DFT results

monoclinic Sn₂FeMn₃F₁₂ (C2); r2SCAN+rVV10; volume per atom: 14.6 Å3/atom
rhombohedral Ru₃SrBa₂O₉ (R3̄m); r2SCAN; volume per atom: 13.4 Å3/atom
rhombohedral TiMnSc₂O₆ (R3); PET-OMat-S (machine-learned potential); volume per atom: 11.6 Å3/atom
CsGaCl3 (Pm-3m), started as P1; r2SCAN; volume per atom: 27.2 Å3/atom
rhombohedral Sn₂NaAs₂ (R3̄m), ε_[11̄00] = -0.75%, uniaxial; r2SCAN; volume per atom: 25.9 Å3/atom; vs experimental value: unstrained Sn2NaAs2 (R-3m): volume 25.55 Å³/atom (diffraction)
cubic Sn₃Np (Pm3̄m); r2SCAN; volume per atom: 25.9 Å3/atom; vs experimental value: volume 24.77 Å³/atom (diffraction)
rhombohedral Cr₆Fe₇ (R3̄m); r2SCAN (remark: doubtful); volume per atom: 12.9 Å3/atom
hexagonal Pd₂Si; r2SCAN; volume per atom: 14.1 Å3/atom; vs experimental value: volume 13.94 Å³/atom (diffraction)